DFT results

Within PBEsol, Hf₂SnTiO₈ (hafnium tin titanium oxide) [Cmm2, no. 35] is found to have a lowest ω_opt(Γ) (< 0 if imaginary) of 87.08 cm^-1.

Ba₂HgAuAs₂ (barium mercury gold arsenide) [P6̄m2, no. 187] was studied in SevenNet-0 (machine-learned potential), where its B0 equals 42 GPa.

Within MACE-MPA-0 (machine-learned potential), SrGeO₃ [Pm3̄m, no. 221] is found to have an average volume per atom of 11 Å3/atom. Measurements on SrGeO3 (C2/c) find a volume of 15.91 Å³/atom (293 K, diffraction).

half-Heusler ErPdBi was studied in PBEsol (remark: without LO-TO splitting), where its ω_max(Γ) equals 132 cm^-1.

ordered InP₀.₂As₀.₈ [I4̄m2, no. 119] (biaxially strained by -1.2% in the (001) plane) was studied in SevenNet-l3i5+D3(BJ) (machine-learned potential), where its average volume per atom equals 28 Å3/atom.

Within PBEsol, YSc₂In₃Se₆ (yttrium scandium indium selenide) [C2/m, no. 12] (remark: doubtful: it relaxed to a cell whose proportions differ from the given one's by over 8%) is found to have a B0 of 46 GPa.

Pt₅SiAs [P4/mmm, no. 123] was studied in HSE06, where its average volume per atom equals 15 Å3/atom.

B3 MgTe (biaxially strained by +2.4% in the (001) plane) was studied in DD-RSH-CAM, where its calculated minimum direct band gap equals 3.434 eV. As measured, unstrained MgTe (F-43m) has a band gap of 3.6 eV.

Within PET-OMat-S (machine-learned potential), La₃Y₃InGa₂Ge₃ [C2, no. 5] (biaxially strained by -3% in the (001) plane) is found to have a lowest ω_opt(Γ) (< 0 if imaginary) of 62.79 cm^-1.

Within r2SCAN, BaPb2F6 [Immm] (at 5 GPa) (remark: without LO-TO splitting) is found to have an ω_max(Γ) of 341 cm^-1.

V4InC2Sb [P-6m2] was studied in r2SCAN, where its a-axis lattice constant equals 3.119 Å, its c lattice constant equals 12.79 Å, its mass density equals 7.152 g/cm3 and its ⟨dNN⟩ equals 2.251 Å.

Within LDA, Ga2SeS [P1] is found to have an average volume per atom of 22 Å3/atom.

ordered Sn₀.₅Ge₀.₅ [Cm, no. 8] was studied in r2SCAN, where its mass density equals 5.782 g/cm3, its ⟨dNN⟩ equals 2.672 Å, its a-axis lattice constant equals 7.669 Å, its lattice constant b equals 4.027 Å, its c lattice constant equals 7.999 Å and its conventional-cell β equals 117.2 °.

Within mTASK, MoS₃ (molybdenum sulfide) [Pnma, no. 62] is found to have a calculated minimum direct band gap of 1.648 eV.

Within HSE06, NaPt₂Se₃ (sodium platinum selenide) [R3̄m, no. 166] is found to have a calculated bandgap energy of 1.5 eV.

HgRh₂O₄ (mercury rhodium oxide) [Fd3̄m, no. 227] was studied in PET-MAD-S 1.6 (machine-learned potential), where its speed of sound (longitudinal, polycrystalline) equals 4.873 km/s, its transverse sound velocity vt of the polycrystalline aggregate equals 1.948 km/s and its θD^el equals 283.2 K.

Within r2SCAN+rVV10, Sn₂Pb₂STe₂Se [Pm, no. 6] is found to have a ⟨dNN⟩ (Pb site, 3-fold coordination) of 2.976 Å.

Within PBEsol+D3, LiSrAs [P-6m2] is found to have a ΔHf of -1.0 eV/atom.

Within GW (G₀W₀@HSE06), NaBaAs (sodium barium arsenide) [P6₃/mmc, no. 194] is found to have a calculated minimum direct band gap of 0.411 eV.

MgHgS2 [P3m1] (+2.25% uniaxial strain along [1-100], other dimensions held) was studied in r2SCAN (remark: without LO-TO splitting), where its ω_max(Γ) equals 349 cm^-1.

HfTaB₄ (hafnium tantalum boride) [P6/mmm, no. 191] (with the lattice vectors of HfZrB₄) was studied in WC, where its calculated bandgap energy equals 0.0 eV.

Within r2SCAN+D3(BJ), GaAsS₃Se [P1, no. 1] is found to have an average ε∞ of 5.766 and an isotropically averaged refractive index n(λ → ∞) of 2.401.

Within HSE06, HgGaAlS₃Se [P1, no. 1] is found to have a calculated bandgap energy of 2.6 eV.

InGaB₂P₃Sb [Cm, no. 8] was studied in LDA, where its N(E) within ~0.2 eV of EF equals 0.176 states/eV per atom.

ordered Mg₀.₂₅Zn₀.₇₅Se [P3m1, no. 156] (with the lattice vectors of MgZn₃S₄) was studied in GW (G₀W₀@r2SCAN), where its calculated bandgap energy equals 3.6 eV.

Within PBEsol, ordered Hf₀.₂₅Zr₀.₇₅Ge [Cm, no. 8] is found to have an average volume per atom of 18 Å3/atom.

KCoTe2 [R3m] (on the lattice of KCoSe2) was studied in PET-OMat-S (machine-learned potential), where its lowest ω_opt(Γ) (< 0 if imaginary) equals 133.7 cm^-1.

Within vdW-DF-C09, intermetallic Ta₄Nb₄CoRu [Cmmm, no. 65] (remark: doubtful: it includes the strain energy of another functional's geometry) is found to have a mixing energy relative to Ta₂Nb₂Ru and Ta₂Nb₂Co in the I4/mmm structure of 18.82 meV atom⁻¹.

Within PBEsol, intermetallic Mo₃Co₃Al₂ [R32, no. 155] is found to have an elastic stiffness constant C33 of 336.6 GPa, an elastic stiffness constant C44 of 68.64 GPa, a Poisson's ratio from the Hill-averaged bulk and shear moduli of 0.372, a speed of sound (longitudinal, polycrystalline) of 6.025 km/s, a transverse sound velocity vt of the polycrystalline aggregate of 2.720 km/s and a θD^el of 387.5 K.

Mn₆Ga₂SnSi₃ (manganese gallium tin silicide) [Cmmm, no. 65] was studied in PBEsol+SOC, where its calculated bandgap energy equals 0.0 eV.

Within HSE12s, WRe₃S₆Te₂ [P3m1, no. 156] is found to have a highest spin moment of any atom of 0.571 μ_B.

Within r2SCAN, Sr4N2ClI [R-3m] is found to have a conduction-band effective mass of 0.53 m₀.